Computed values

Q: What does r²SCAN give for Cd3Mn2Te5 (R-3m) (no spin) (remark: doubtful: it includes the strain energy of another functional's geometry)?
A: The energy relative to the ferromagnetic start is 2566 meV per Mn atom.

Task: estimate the LDA result for InBN2 (P-6m2, hexagonal).
Answer: lowest optical phonon at the zone centre (negative if imaginary) -305.7 cm⁻¹

Task: estimate the optB88-vdW result for MnBi2S4 (R-3m).
Answer: electron effective mass 0.23 electron masses

Q: What does LDA give for M'-YTaO4 (P2/c) (+3% biaxial strain in the (100) plane, other dimensions held)?
A: The electron effective mass is 1.71 electron masses.

Q: What does HSE06@PBE give for PbSnSSe (Amm2, orthorhombic) (under uniaxial strain of -0.8% in the [100] direction) (remark: doubtful: the step to a band edge, which was taken from another method's bands, may not hold here)?
A: The calculated band gap is 1.1 eV.

Task: estimate the LDA result for YIn5N6 (P-3m1).
Answer: electron effective mass 0.09 electron masses

Experiment gives Sr2RuO4 (I4/mmm) a volume of 13.56 Å³/atom (diffraction).
Task: estimate the PET-OMat-S (machine-learned potential) result for layered perovskite Sr2RuO4 (I4/mmm).
Answer: volume 14 Å³ per atom

Q: What does PBE give for Fe3Co3S8 (R-3m)?
A: The density of states within about 0.4 eV of the Fermi level is 0.824 states/eV per atom, the spin polarisation near the Fermi level is -22.43 % and the largest spin moment on one atom is 1.487 μB.